{"compound": "ordered Mg₀.₅Zn₀.₅Sn₀.₅Si₀.₅O₃", "space_group": "R3, no. 146", "method": "LDA", "remark": "doubtful: it includes the strain energy of another functional's geometry", "formation energy [eV per atom]": -2.42}
{"compound": "SnNi₄Lu", "space_group": "F-43m, no. 216", "system": "+0.5% biaxial strain in the (001) plane", "method": "PW91", "density of states within about 0.2 eV of the Fermi energy [states/eV per atom]": 0.888}
{"compound": "CuO", "space_group": "P6₃mc, no. 186", "method": "PET-OMat-S (machine-learned potential)", "min. optical phonon freq. at Γ (imag. as negative) [cm-1]": 63.39}
{"compound": "ordered Ta₀.₅Nb₀.₅N", "space_group": "C2, no. 5", "method": "PBEsol", "remark": "doubtful", "CBM effective mass [m_0]": 0.45}
{"compound": "ordered ZnSe₀.₂₅S₀.₇₅", "space_group": "P-43m, no. 215", "method": "PBEsol+D3(BJ)", "V/N [Å^3/atom]": 19.4}
{"compound": "CuCo", "space_group": "P-6m2, no. 187", "method": "SevenNet-0 (machine-learned potential)", "Voigt–Reuss–Hill shear modulus [GPa]": 48.11, "E_Hill [GPa]": 129.8, "stiffness matrix element C11 [GPa]": 226.9, "stiffness matrix element C12 [GPa]": 132.1, "stiffness matrix element C13 [GPa]": 85.81, "stiffness matrix element C33 [GPa]": 231.3}
{"compound": "Al₉Co₃Si", "space_group": "P6₃/mmc, no. 194", "method": "PBE", "total magnetic moment per atom [μB per atom]": 0.00}
{"compound": "Pt2AgZn", "space_group": "Pmmm", "system": "+2% biaxial strain in the (100) plane, other dimensions held", "method": "PET-MAD-S 1.6 (machine-learned potential)", "min. optical phonon freq. at Γ (imag. as negative) [cm-1]": 65.20}
{"compound": "rutile VO₂", "system": "+2.4% biaxial strain in the (110) plane", "experiment": "unstrained VO2 (monoclinic M): band gap 0.7 eV (approximate, insulating low-temperature phase)", "method": "SCAN", "calculated E_gap [eV]": 0.00}
{"compound": "GaN", "system": "+1% biaxial strain in the (0001) plane", "experiment": "unstrained GaN (wurtzite, P63mc): band gap 3.4 eV (optical)", "method": "HSE06+D3(BJ)", "calculated E_gap [eV]": 2.86}
{"compound": "1T-HfS2", "space_group": "P-3m1", "system": "+3% biaxial strain in the (0001) plane", "experiment": "unstrained HfS2 (C6, P-3m1): a = 3.622, c = 5.88 Å; unstrained HfS2 (hexagonal, P-3m1): density 6.03 g/cm³ (theoretical density)", "method": "PBE+D3(BJ)", "cell length a [Å]": 3.713, "c [Å]": 5.671, "mass density [g/cc]": 5.949, "mean NN distance [Å]": 2.564, "shortest S–X distance (X in the first shell) [Å]": 2.564, "longest S–neighbour distance in the first coordination sphere [Å]": 2.564}
{"compound": "V₅BaRb₄O₁₅", "space_group": "C2/m, no. 12", "method": "PBE+U", "cell length a [Å]": 16.48, "unit cell dimension b [Å]": 5.973, "c [Å]": 7.111, "conventional-cell β [deg]": 100.4}
{"compound": "fluorite-type NiSi₂", "method": "PBEsol", "K0 [GPa]": 159}
{"compound": "AlZnTi₆C₂", "space_group": "P4/mmm, no. 123", "method": "MACE-MPA-0 (machine-learned potential)", "Voigt–Reuss–Hill shear modulus [GPa]": 79.91, "E_Hill [GPa]": 201.4, "stiffness matrix element C11 [GPa]": 261.1, "stiffness matrix element C12 [GPa]": 80.23, "stiffness matrix element C13 [GPa]": 79.31, "stiffness matrix element C33 [GPa]": 258.7}
{"compound": "Cd₆SeSTe₄", "space_group": "C222, no. 21", "method": "PBE+D3(BJ)", "hole effective mass mh* harmonically averaged over directions [m_0]": 0.167}
{"compound": "BaCaRu2O6", "space_group": "I-42m", "method": "MACE-MPA-0 (machine-learned potential)", "min. optical phonon freq. at Γ (imag. as negative) [cm-1]": -102.5}
{"compound": "K4CoZn3F12", "space_group": "Cmmm", "method": "r2SCAN", "largest single-site spin moment (m_max) [Bohr magnetons]": 2.760}
{"compound": "TaZrCN", "space_group": "P4/mmm, no. 123", "method": "MACE-MPA-0 (machine-learned potential)", "V/N [Å^3/atom]": 11.6}
{"compound": "GeCS₄", "space_group": "I-4, no. 82", "method": "PBE0@PBE", "calculated Eg^dir [eV]": 4.004}
{"compound": "ZnAgLa", "space_group": "P-6m2, no. 187", "system": "+2% uniaxial strain along [11-20], other dimensions held", "method": "PBE", "density of states within about 0.2 eV of the Fermi energy [states/eV per atom]": 0.770, "strain energy per atom [meV per atom]": 2.480, "axial stress under uniaxial loading (tensile positive) [GPa]": 1.926}
{"compound": "NbTi₂HfN₄", "space_group": "Pmm2, no. 25", "method": "MACE-MPA-0 (machine-learned potential)", "formation energy [eV per atom]": -1.58}
{"compound": "WHf₄Si₅", "space_group": "R-3m, no. 166", "method": "LDA", "remark": "doubtful: it includes the strain energy of another functional's geometry", "formation energy [eV per atom]": -0.39}
{"compound": "SnGeO4", "space_group": "Cmmm", "method": "TPSS", "V/N [Å^3/atom]": 11.0}
{"compound": "TiMo₅N₆", "space_group": "P-3m1, no. 164", "method": "PBE", "mass density [g/cc]": 8.470, "mean NN distance [Å]": 2.149, "cell length a [Å]": 2.893, "c [Å]": 16.55, "avg. NN distance at the Mo site (6 neighbors) [Å]": 2.186}
{"compound": "MgCd3S2Se2", "space_group": "Cm", "system": "-2% biaxial strain in the (001) plane", "method": "r2SCAN", "hole effective mass mh* harmonically averaged over directions [m_0]": 0.351}
{"compound": "WNbCSi", "space_group": "R3m", "method": "PBEsol", "V/N [Å^3/atom]": 13.4}
{"compound": "BaCd2CTe", "space_group": "P3m1", "method": "vdW-DF-C09", "formation energy [eV per atom]": -0.01}
{"compound": "Al₂CoRu", "space_group": "P4/mmm, no. 123", "system": "-0.8% biaxial strain in the (001) plane", "method": "r2SCAN", "V/N [Å^3/atom]": 12.2}
{"compound": "BiCuPd₂", "space_group": "P-6m2, no. 187", "method": "PET-MAD-S 1.6 (machine-learned potential)", "stiffness matrix element C44 [GPa]": 34.68, "Poisson's ratio νH in the Hill approximation": 0.435}
{"compound": "α-MnTe", "space_group": "P63/mmc", "system": "-1.5% uniaxial strain along [0001]", "experiment": "MnTe (P63/mmc): ordered moment 4.62 μB (for Mn, at 2 K, by neutron diffraction, on a single crystal)", "method": "LDA", "average Fermi velocity [10⁵ m/s]": 2.971, "largest single-site spin moment (m_max) [Bohr magnetons]": 3.734}
{"compound": "Co₅Pd", "space_group": "P-6m2, no. 187", "system": "+1.2% biaxial strain in the (11-20) plane", "method": "MEAM (force field)", "V/N [Å^3/atom]": 12.0}
{"compound": "AlInCdO₄", "space_group": "R3m, no. 160", "system": "+1% uniaxial strain along [11-20]", "method": "PBEsol+D3", "remark": "doubtful: the differences between the cells may be largely numerical noise or rounding", "CBM effective mass [m_0]": 0.21}